First-principles data

CuGaSTe in I212121, orthorhombic, using the CuAlSTe cell parameters
functional: HSE06 hybrid DFT
calculated Eg: 1.4 eV

LaAuSe2 (lanthanum gold selenide) in C2/m, monoclinic, -1% biaxial strain parallel to (001)
functional: GGA-PBEsol
total energy per atom referenced to zero strain: 0.850 meV/atom
mean biaxial stress (tension positive): -0.480 GPa

AgCd2GaTe4 (silver cadmium gallium telluride) in Pmn21, orthorhombic
functional: SG4
electron effective mass: 0.06 m_0

Zr-Au-Al compound ZrAuAl in F-43m, cubic
functional: GGA-PBEsol
calculated direct gap Eg,dir: 0.461 eV

NS2O in P-1, triclinic, at a pressure of 8 GPa
functional: r2SCAN+D3(BJ)
a: 3.578 Å
cell parameter along the b axis: 7.272 Å
c: 9.611 Å
ρ: 2.805 g/cm3
mean nearest-neighbour distance: 1.530 Å
smallest first-neighbour distance of oxygen: 1.469 Å

CrB-type CaSi in Cmcm, orthorhombic, under uniaxial strain of -3% in the [100] direction
functional: HSE06 hybrid DFT
remark: without LO-TO splitting
highest-frequency Γ mode without LO–TO splitting: 386 1/cm
expt.: CaSi (Cmcm): highest zone-centre phonon = 355.9 cm⁻¹ (film, micro-Raman at room temperature)

Li2BeSiTe4 in I-4
functional: r2SCAN meta-GGA
formation enthalpy: -0.6 eV per atom

Sc-Pt-Ga compound ScPtGa in P-6m2, hexagonal
functional: r2SCAN meta-GGA
electronic density of states near the Fermi level (within about 0.2 eV): 0.558 states/eV per atom
average vF: 4.461 10⁵ m/s
directionally averaged bare plasma frequency: 4.478 eV
in-plane Drude plasma frequency: 4.181 eV
bare c-axis plasma frequency ωp,c: 5.019 eV
bulk resistivity × MFP, directional mean: 13.42 10⁻¹⁶ Ω m²

In3AlSbAs3 in Cm
functional: PET-OMat-S (machine-learned potential)
remark: without LO-TO splitting
highest-frequency Γ mode without LO–TO splitting: 329 1/cm

HfMoTiN3 in P-3m1
functional: MS-PBEl
volume: 10 Å^3/atom

L12-ordered Au3Cu
functional: GGA-PBEsol
remark: doubtful: the k-mesh, or the interpolation on it, may be too coarse
electronic density of states near the Fermi level (within about 0.2 eV): 0.319 states/eV per atom
average vF: 8.201 10⁵ m/s

Rb2LuGaBr6 (rubidium lutetium gallium bromide) in R-3, rhombohedral
functional: PET-OMAD-S (machine-learned potential)
volume: 34 Å^3/atom

CsRbAgSb (cesium rubidium silver antimonide) in Ama2, orthorhombic
functional: GGA-PBEsol
remark: without LO-TO splitting
highest-frequency Γ mode without LO–TO splitting: 193 1/cm

KNa2VO4 in I-42m
functional: LDA+U
volume: 14 Å^3/atom

ScPdCuGe2 (scandium palladium copper germanide) in I-4m2, tetragonal
functional: rMS-RPBEl
electronic density of states near the Fermi level (within about 0.2 eV): 0.347 states/eV per atom

ordered Mg0.5Cd0.5Se in Pmc21, orthorhombic
functional: PET-OMAD-S (machine-learned potential)
mean κ_lat (T = 300 K): 4.381 W/(m K)
orientation-averaged phonon thermal conductivity at 300 K for isotopically pure material: 4.483 W/(m K)